Within DFT (r2SCAN), SrNi5Si2 (Immm) is found to have a shear modulus of 64.5 GPa, a Young's modulus of 163 GPa, a Poisson's ratio of 0.26, a density ρ of 6.49 g/cm³, a bulk modulus of 112 GPa and a universal anisotropy index A^U of 0.48.

Within DFT (r2SCAN), Sc7Ga3N2 (Cmmm) is found to have a shear modulus of 71.7 GPa, a Young's modulus of 174 GPa, a Poisson's ratio of 0.22, a density ρ of 4.44 g/cm³, a bulk modulus of 101 GPa and a universal anisotropy index A^U of 0.20.

Experiment gives Sc3C4 (P4/mnc) a bulk modulus of 144 GPa. Within DFT (r2SCAN), tetragonal Sc3C4 (P4/mnc) is found to have a shear modulus of 91.2 GPa, a Young's modulus of 226 GPa, a Poisson's ratio of 0.24, a density ρ of 3.59 g/cm³, a bulk modulus of 143 GPa and a universal anisotropy index A^U of 0.28.

Within r2SCAN+rVV10, In2Sn2Se5 (C2/m) is found to have a shear modulus of 7.1 GPa, a Young's modulus of 19.6 GPa, a Poisson's ratio of 0.37, a density ρ of 5.24 g/cm³, a bulk modulus of 17.6 GPa and a universal anisotropy index A^U of 10.

hexagonal Rb2Te2 (P-62m) was studied in r2SCAN+rVV10, where its shear modulus equals 6.6 GPa, its Young's modulus equals 17.1 GPa, its Poisson's ratio equals 0.30, its density ρ equals 3.79 g/cm³, its bulk modulus equals 13.9 GPa and its universal anisotropy index A^U equals 0.37.

orthorhombic ScNi5Al7 (Imm2) was studied in DFT (r2SCAN), where its shear modulus equals 92.4 GPa, its Young's modulus equals 229 GPa, its Poisson's ratio equals 0.24, its density ρ equals 5.04 g/cm³, its bulk modulus equals 146 GPa and its universal anisotropy index A^U equals 0.19.

tetragonal BaMg8Al4 (I4/mmm) was studied in DFT (r2SCAN), where its shear modulus equals 32.8 GPa, its Young's modulus equals 79.4 GPa, its Poisson's ratio equals 0.21, its density ρ equals 2.51 g/cm³, its bulk modulus equals 45.9 GPa and its universal anisotropy index A^U equals 0.15.

Within r2SCAN+U, monoclinic Bi2MnF8 (C2/m) is found to have a shear modulus of 29.0 GPa, a Young's modulus of 79.5 GPa, a Poisson's ratio of 0.37, a density ρ of 7.70 g/cm³, a bulk modulus of 94.0 GPa and a universal anisotropy index A^U of 2.2.

Within DFT (r2SCAN), tetragonal Zr2SnSiTe2 (P-4m2) is found to have a shear modulus of 57.7 GPa, a Young's modulus of 143 GPa, a Poisson's ratio of 0.24, a density ρ of 7.10 g/cm³, a bulk modulus of 89.1 GPa and a universal anisotropy index A^U of 0.65.

Within DFT (r2SCAN), Co3MnN4 (I-42m) is found to have a shear modulus of 64.2 GPa, a Young's modulus of 169 GPa, a Poisson's ratio of 0.32, a density ρ of 6.03 g/cm³, a bulk modulus of 156 GPa and a universal anisotropy index A^U of 0.52.

La2Y2Ge2N (I4/mmm) was studied in DFT (r2SCAN), where its shear modulus equals 48.4 GPa, its Young's modulus equals 121 GPa, its Poisson's ratio equals 0.25, its density ρ equals 5.86 g/cm³, its bulk modulus equals 79.0 GPa and its universal anisotropy index A^U equals 0.57.

Within r2SCAN+rVV10, orthorhombic RuOBr2 (Immm) is found to have a shear modulus of 32.8 GPa, a Young's modulus of 81.0 GPa, a Poisson's ratio of 0.23, a density ρ of 5.57 g/cm³, a bulk modulus of 29.5 GPa and a universal anisotropy index A^U of 8.2.

Within r2SCAN+U+rVV10, monoclinic FeSi2O6 (C2/c) is found to have a shear modulus of 35.5 GPa, a Young's modulus of 85.9 GPa, a Poisson's ratio of 0.21, a density ρ of 3.24 g/cm³, a bulk modulus of 39.4 GPa and a universal anisotropy index A^U of 4.9.

CaMn3Sn4O12 (Im-3) was studied in r2SCAN+U, where its shear modulus equals 88.5 GPa, its Young's modulus equals 229 GPa, its Poisson's ratio equals 0.29, its density ρ equals 6.08 g/cm³, its bulk modulus equals 186 GPa and its universal anisotropy index A^U equals 0.06.

monoclinic Rb2Pt(H2O2)(CN)4 (C2/c) was studied in DFT (r2SCAN), where its shear modulus equals 7.4 GPa, its Young's modulus equals 19.2 GPa, its Poisson's ratio equals 0.30, its density ρ equals 3.34 g/cm³, its bulk modulus equals 12.4 GPa and its universal anisotropy index A^U equals 1.4.

orthorhombic LuMnO3 (Pnma) was studied in r2SCAN+U, where its shear modulus equals 77.4 GPa, its Young's modulus equals 203 GPa, its Poisson's ratio equals 0.31, its density ρ equals 8.38 g/cm³, its bulk modulus equals 181 GPa and its universal anisotropy index A^U equals 0.27.